When La2Ni3 in Cmce, #64 is calculated with r2SCAN, the formation energy per atom is -0.3 eV/atom.
We ran r²SCAN+rVV10 on 2H-LaBr2 in P63/mmc and found that its bulk elastic modulus is 21 GPa.
We ran r2SCAN on FeNi2 in Immm, #71 and found that its mass per unit volume is 8.78 g/cm^3, its decomposition energy (negative if stable) is 37 meV atom⁻¹, its cohesive energy is 4.73 eV/atom and its density of states at the Fermi energy is 0.63 per eV per atom. In experiments on FeNi2 (awaruite, Pm-3m), the density is 8.1 g/cm³ (natural mineral, specific gravity, minor Co, S and SiO2).
We ran r²SCANh on Ga2SbP in I-42d, #122 and found that its average volume per atom is 24 Å^3/atom.
We ran r2SCAN on Nb4ZnC2 in P6_3/mmc, #194 and found that its magnetic moment per atom is 0.0 μB per atom.
We ran r²SCAN+U on the (100) surface of La2NiO4 in Cmce and found that its surface energy is 1.0 J/m².
When a tungsten atom occupying a niobium lattice site in Ba2Nb2O7 in C2/m, #12 is calculated with the study of a defect in HSE06 (with r²SCAN's lattice and size correction), the HSE06 defect acceptor level above the VBM is 4.70 eV, the HSE06 trap depth of the deepest defect level, relative to the nearest band edge is 1.49 eV and the EC − ED of the dopant (HSE06) is 1.49 eV.
When zinc-blende AlP is calculated with r2SCAN, the formation energy per atom is -0.7 eV/atom. In experiments on AlP (F-43m), the formation enthalpy is -164.4 kJ/mol, or -0.8519 eV/atom (cubic, 298 K).
When Pb4Sn11MoTe16 (100) in I4/mmm, #139 is calculated with r²SCAN+rVV10, the surface energy is 0.3 J/m².
When α-NiS in P6_3/mmc, #194 is calculated with HSE06, the calculated energy gap is 2.2 eV. When it is measured, the band gap is 0.15 eV (hexagonal NiAs-type, low-temperature phase, single crystal, optical reflectivity).
We ran PBEsol on Hf4CO in P2_1/c, #14 and found that its average volume per atom is 15 Å^3/atom.
We ran r2SCAN on RbC8 in Fddd, #70 and found that its mass per unit volume is 2.51 g/cm^3, its decomposition energy (negative if stable) is -23 meV atom⁻¹, its cohesive energy is 6.91 eV/atom and its density of states at the Fermi energy is 0.20 per eV per atom.